As2Se3 in Pnma, #62 / HSE06+D3 / calculated bandgap energy: 1.19 eV; vs experiment: As2Se3 (amorphous): optical gap 1.8 eV (bulk glass)
defect chalcopyrite Ga2CdTe4 / DD-r2SCANH with spin-orbit coupling / calculated bandgap energy: 1.69 eV
SbAsSe3 in Pnma / DFT-HSE06 / calculated bandgap energy: 0.92 eV
thortveitite-type Cd2As2O7 in C2/m, #12 / DFT-HSE06 / calculated bandgap energy: 3.69 eV
Bi6O8Se in R-3 / DFT-HSE06 / calculated bandgap energy: 2.86 eV
InY3O6 in R-3, #148 / DFT-HSE06 / calculated bandgap energy: 5.25 eV; vs experiment: Y1.5In0.5O3 (alloy, Ia-3): band gap 4.7 eV (film, UV-vis transmission)
CaMg2Sb2 in P-3m1 / DFT-HSE06 / calculated bandgap energy: 1.33 eV
CdSiN2 in Pmc2_1, #26 / DD-r2SCANH with spin-orbit coupling / calculated bandgap energy: 2.87 eV